Calculated properties

Calculations on In2Ga3As3Sb2 [Cm] with DFT-r2SCAN yield an average volume per atom of 27.3 Å3/atom.

With DFT-PBEsol, we obtain for a (0001) film of NiCu2Al2 (about 10 Å thick (on the ordered crystal's own axes), with Mg for the outermost Al) a near-Fermi-level density of states (DOS, window half-width ≈ 0.2 eV) of 0.625 states/eV per atom.

Calculations on vanadium at the Ti position in Ba3HfTi2O9 [P-3m1] (1 in 4) with PBEsol+DMFT yield a largest local d moment surviving at long times in the paramagnet of 0.959 μB and a highest instantaneous on-site magnetic moment of the d electrons of 1.542 μB.

With r²SCAN+SOC, we obtain for Co substituting for Ni in Ti3Ni [Imm2] (1 in 9) a near-Fermi-level density of states (DOS, window half-width ≈ 0.4 eV) of 1.095 states/eV per atom.

With DFT-HSE06, we obtain for a (0001) thin film of Ti2VMo2 (about 14 Å thick (on the ordered crystal's own axes), with Hf for the outermost Ti) a work function Φ of 2.97 eV.

Calculations on B20 MnGe with DFT-r2SCAN yield a calculated band-gap energy of 0.00 eV. Measurements on it find a band gap of 0 eV (a metal, no gap).

Calculations on the (101) surface of La4RhPd [P4/mcc] (7.1 Å film) with DFT-PBEsol yield a work function Φ of 2.85 eV.

With optB88-vdW, we obtain for Sr2Mg2AgAu3Zn2 [C2] a near-Fermi-level density of states (DOS, window half-width ≈ 0.4 eV) of 0.458 states/eV per atom.